{"formula": "Ba2CaSnS4", "sg": "P2/m", "xc": "PET-MAD-S 1.6 (machine-learned potential)", "V/N [Å³/atom]": 28.3}
{"formula": "rhombohedral Cd2RbBO3BrCl", "sg": "R3", "xc": "DFT (PBEsol)", "V/N [Å³/atom]": 25.8}
{"formula": "tetragonal KClF", "sg": "I4/mmm", "xc": "BLYP", "V/N [Å³/atom]": 24.1}
{"formula": "tetragonal MnCrCaP2", "sg": "I-4m2", "case": "+3% biaxial strain in the (100) plane", "xc": "DFT (PBEsol)", "V/N [Å³/atom]": 15.3}
{"formula": "CuAu-ordered GaAlAs2", "sg": "P-4m2", "case": "at 8 GPa", "xc": "HSE06 hybrid DFT", "V/N [Å³/atom]": 20.9}
{"formula": "B19 PtMo", "case": "-0.5% uniaxial strain along [001]", "xc": "LAK", "V/N [Å³/atom]": 15.6}
{"formula": "rhombohedral IrAuS2", "sg": "R-3m", "xc": "DFT-LDA", "V/N [Å³/atom]": 18.4}
{"formula": "3C-SiC", "xc": "LAK", "V/N [Å³/atom]": 10.4, "experiment": "volume 10.35 Å³/atom (diffraction)"}
{"formula": "PtGe", "sg": "P213", "xc": "MACE-MPA-0 (machine-learned potential)", "V/N [Å³/atom]": 16.6, "experiment": "PtGe (Pnma): volume 16.08 Å³/atom (diffraction)"}
{"formula": "beta-cristobalite SiO2", "sg": "I-42d", "case": "+2% uniaxial strain along [110]", "xc": "non-SCC DFTB (tight binding)", "V/N [Å³/atom]": 14.4, "experiment": "unstrained SiO2 (P3121): volume 12.56 Å³/atom (diffraction)"}
{"formula": "RbNaAu2SeS", "sg": "Amm2", "xc": "HSE06 hybrid DFT", "V/N [Å³/atom]": 30.5}
{"formula": "chalcopyrite AlCuSe2", "xc": "SevenNet-0 (machine-learned potential)", "V/N [Å³/atom]": 22.2, "experiment": "volume 21.54 Å³/atom (diffraction)"}
{"formula": "monoclinic In5AsSb4", "sg": "Cm", "xc": "HSE06 hybrid DFT", "V/N [Å³/atom]": 33.6}
{"formula": "RuGe2", "sg": "C2/m", "case": "-0.5% uniaxial strain along [100]", "xc": "DFT-LDA", "V/N [Å³/atom]": 15.2}
{"formula": "orthorhombic GaScSe2Te", "sg": "Imm2", "xc": "r2SCAN meta-GGA", "V/N [Å³/atom]": 26.3}
{"formula": "tetragonal PbCa3S4", "sg": "P4/mmm", "case": "at 2 GPa", "xc": "r2SCAN meta-GGA", "V/N [Å³/atom]": 23.4}
{"formula": "monoclinic TeSe3O8", "sg": "Pm", "xc": "SCAN+rVV10", "V/N [Å³/atom]": 14.1}
{"formula": "tetragonal Zn3Rh2Ni", "sg": "P4/mmm", "xc": "r2SCAN+SOC", "V/N [Å³/atom]": 12.7}
{"formula": "NiAs-type AlAs", "sg": "P63/mmc", "case": "-1.2% biaxial strain in the (0001) plane", "xc": "DFT (PBEsol)", "V/N [Å³/atom]": 17.8, "experiment": "unstrained AlAs (F-43m): volume 22.67 Å³/atom (diffraction)"}
{"formula": "tetragonal AgNbHf", "sg": "P4/nmm", "xc": "DFT (PBEsol)", "V/N [Å³/atom]": 18.3}
{"formula": "MgZn2In2O6", "sg": "R3m", "case": "-2% biaxial strain in the (11-20) plane", "xc": "DFT (PBEsol)", "V/N [Å³/atom]": 12.5}
{"formula": "orthorhombic PbSr3O4", "sg": "Amm2", "xc": "rVV10", "V/N [Å³/atom]": 17.7}
{"formula": "orthorhombic Ir3Cd", "sg": "Imm2", "xc": "HSE06 hybrid DFT", "V/N [Å³/atom]": 15.0}
{"formula": "BeHg2Te3", "sg": "Cmc21", "xc": "DFT (PBEsol)", "V/N [Å³/atom]": 29.5}
{"formula": "tetragonal BSi2As", "sg": "I-42d", "case": "at 3 GPa", "xc": "PET-OMAD-S (machine-learned potential)", "V/N [Å³/atom]": 15.7}
{"formula": "Ag2Pd3Zn", "sg": "P4/mmm", "xc": "MS-B86bl", "V/N [Å³/atom]": 15.3}
{"formula": "trigonal GaGeSb", "sg": "P-3m1", "xc": "PET-OMAD-S (machine-learned potential)", "V/N [Å³/atom]": 26.8}
{"formula": "tetragonal NiPt2Fe", "sg": "P4/mmm", "case": "-2.25% uniaxial strain along [001]", "xc": "OFR2", "V/N [Å³/atom]": 13.2}
{"formula": "half-Heusler PtScSb", "xc": "DFT-LDA", "V/N [Å³/atom]": 20.4}
{"formula": "rhombohedral Al2RhNi", "sg": "R3m", "xc": "DFT (PBEsol)", "V/N [Å³/atom]": 13.5}
{"formula": "Cs2SrCaBr6", "sg": "Fm-3m", "xc": "MS0", "V/N [Å³/atom]": 40.4}
{"formula": "trigonal AlGa5P4As2", "sg": "P3m1", "case": "+2% uniaxial strain along [11-20]", "xc": "DFT (PBEsol)", "V/N [Å³/atom]": 21.5}